Computed values

r²SCAN+rVV10 run on ReSb5O28S4 in R3, #146 finished: ρ_calc = 4.96 g/cm³, ΔE vs. competing phases = 12 meV atom⁻¹, cohesive energy of the solid = 4.41 eV atom⁻¹
revTPSS run on Ni2Ge (dinickel germanide) in P4/nmm, #129 finished: atomic volume = 11.9 Å^3/atom
r²SCAN run on Mn3Co12Ir17B in P3m1 finished: ρ_calc = 15.97 g/cm³, ΔE vs. competing phases = 75 meV atom⁻¹, cohesive energy of the solid = 5.91 eV atom⁻¹, DOS at E_F = 0.68 per eV per atom
r²SCAN run on Zr3Si2AsS3 in Pmmn, #59 finished: ρ_calc = 5.30 g/cm³, ΔE vs. competing phases = 36 meV atom⁻¹, cohesive energy of the solid = 5.58 eV atom⁻¹, DOS at E_F = 0.26 per eV per atom
r²SCAN run on Cr3Si4 in I4/mmm, (110) surface, no spin finished: vacuum work function = 4.45 eV
r²SCAN0 run on Nb8Al7MnO31F in Pm, #6 finished: atomic volume = 11.8 Å^3/atom
r²SCAN+rVV10 run on cinnabar mercury telluride finished: bulk modulus B_0 = 27 GPa; vs lab value: HgTe (F-43m): bulk modulus 45.5 GPa
PBE0 run on Pa4Tl11LiF32 in Imm2, #44 finished: calculated E_gap = 5.27 eV
r²SCAN run on ZrSiO in Cmcm, #63 finished: bulk modulus B_0 = 138 GPa
r²SCAN+rVV10 run on Sn2AlCuP4 in I-4, #82 finished: magnetic moment per atom = 0.00 μB/atom
r²SCAN run on parawollastonite (calcium metasilicate) in P21/c, #14 finished: magnetic moment per atom = 0.00 μB/atom
r²SCAN run on Sc3LiSb2Te2(0001) slab in R-3m, #166 finished: surface energy per unit area = 0.28 J/m²
r²SCAN run on Ga2Co3Sb in P4/nmm, #129 finished: highest magnetic moment on any atom = 0.87 μB, saturation magnetization = 0.00 T, absolute value of the spin polarization at E_F = 0.00 %, energy gain of the FM state over the most stable alternative spin configuration = -17 meV per magnetic atom
r²SCAN+U run on V2TaO6 in P42/mnm, #136, element: O finished: E_f(V_O) at the surface = 2.97 eV
r²SCAN run on Ti6TlO4N4 in P21/m, #11 finished: atomic volume = 11.9 Å^3/atom
r²SCAN run on GaNiMg(001) slab in P4/nmm, #129 finished: surface energy per unit area = 0.68 J/m²
r²SCAN+rVV10 run on Rh2Ge3Te3 in Pca21, #29 finished: atomic volume = 22.5 Å^3/atom
r²SCAN+rVV10 run on Ta3Ba2TlO10 in P4/mmm, #123 finished: calculated E_gap = 2.34 eV
r²SCAN run on InScS2 in C2/c, #15 finished: E_f = -1.51 eV atom⁻¹
r²SCAN run on BiTl3I6 in P21/c, #14 finished: r2SCAN-calculated ε_inf = 6.10
HSE06 run on Y3Rb3Se4S2 in Cmcm, #63 finished: calculated minimum direct energy gap = 3.27 eV, calculated band gap including spin-orbit coupling = 2.88 eV
QSGW with the vertex run on SnGe7 in P-43m finished: E_g (QSGW with vertex corrections) = 0.23 eV, smallest direct gap in vertex-corrected quasiparticle self-consistent GW = 0.23 eV; vs lab value: SnGe7 (alloy, Fd-3m): band gap 0.44 eV (film, 295 K, micro-photoluminescence peak of the direct band-edge emission)
r²SCAN run on Os3CoSi4(10-14) slab in R3, #146 finished: surface energy per unit area = 2.22 J/m²
r²SCAN run on Au4Ca2K(110) slab in I4/mmm, #139 finished: surface energy per unit area = 0.50 J/m²